At the DFT (r2SCAN) level, the (11-20) surface of Hf3ZrC2N2 (R3m) (6.5 Å film) shows an electron work function of 3.2 eV.

At the DFT (r2SCAN) level, a film, in (101) orientation, of platinum silicide (PtSi) (around 8 angstroms thick, outermost platinum swapped out for nickel) shows an electron work function of 4.6 eV.

According to DFT (r2SCAN), the (001) surface of AgCu (P21/m) (6.0 Å film) (remark: doubtful) has an electron work function of 4.4 eV.

At the AM05 level, Pd₂NiAu(11-20) (R-3m, No. 166) (6.9 Å slab) shows an electron work function of 4.5 eV.

According to hybrid DFT (HSE06), ordered Sr₀.₂₅Ca₀.₇₅Cu(11-20) (P3m1, No. 156) (10.4 Å slab) has an electron work function of 2.9 eV.

At the r2SCAN+SOC level, Zr₃N₂(11-20) (R3m, No. 160) (9.6 Å slab) shows an electron work function of 3.2 eV.

At the SOGGA level, ErCu₂Si₂(100) (I4/mmm, No. 139) (3.9 Å slab) shows an electron work function of 4.0 eV.

At the r2SCAN+rVV10 level, the (110) surface of VNiGe (Pnma) (7.7 Å film) shows an electron work function of 4.4 eV.

According to hybrid DFT (HSE06), TiPt₂Zn₂(001) (C2/m, No. 12) (13.3 Å slab) has an electron work function of 4.6 eV.

At the DFT (r2SCAN) level, Ti₂CoIn(100) (C2/m, No. 12) (12.3 Å slab) shows an electron work function of 2.9 eV.

At the DFT (r2SCAN) level, tetragonal iron disilicide(101) (7.1 Å slab) shows an electron work function of 4.6 eV. When FeSi2 (Cmce) is measured, the work function is 4.7 eV (film, ultraviolet photoelectron spectroscopy).

At the HSE06+D3(BJ) level, a two-dimensional (2D) nanosheet of In₂SSeTe (Cm, No. 8) (number of layers: 3) (remark: doubtful) shows an electron work function of 5.2 eV.

At the r2SCAN+SOC level, Hf₃Se(110) (Cmcm, No. 63) (10.1 Å slab) shows an electron work function of 3.6 eV.

At the AM05 level, Sc₃Rh₂Pt(101) (P4/mmm, No. 123) (9.1 Å slab) shows an electron work function of 2.8 eV.

According to r2SCAN+SOC, Sr₂PdZn(11-20) (R3m, No. 160) (4.4 Å slab) has an electron work function of 2.6 eV.

At the DFT (PBEsol) level, Sc₃HfPd₄(11-20) (R-3m, No. 166) (6.9 Å slab) shows an electron work function of 3.7 eV.